Formula & Space group & Functional & V/N [Å^3/atom] & observed \\
\hline
orthorhombic PbBiO$_2$I & Cmcm, No. 63 & r²SCAN & 22.9 & - \\
Cr2SiB2 & Cmmm & r²SCAN & 8.8 & - \\
RbMo2F6 & I-4m2 & r2SCAN+U & 18.5 & - \\
NiSi3P4 & Fmm2 & GGA-PBE & 17.7 & NiSi3P4 (I-42m): volume = 17.22 Å³/atom (diffraction) \\
CsAuHg & I-42m & r²SCAN & 35.1 & - \\
monoclinic RbP$_2$N$_3$S & P2$_1$, No. 4 & r2SCAN+rVV10 & 16.6 & - \\
ThIrH3 & P-6m2 & r²SCAN & 12.5 & - \\
orthorhombic PmSI & Pmmn, No. 59 & rev-vdW-DF2 & 36.1 & - \\
tetragonal Ca$_2$NpF$_8$ & I4/mmm, No. 139 & r²SCAN & 14.9 & - \\
rhombohedral Mn$_2$FeTaO$_6$ & R3, No. 146 & r2SCAN+U & 11.3 & - \\
monoclinic CaZrGeO$_5$ & C2/c, No. 15 & GGA-PBE & 13.8 & - \\
tetragonal TiTa$_4$ & I4/m, No. 87 & r²SCAN & 17.9 & - \\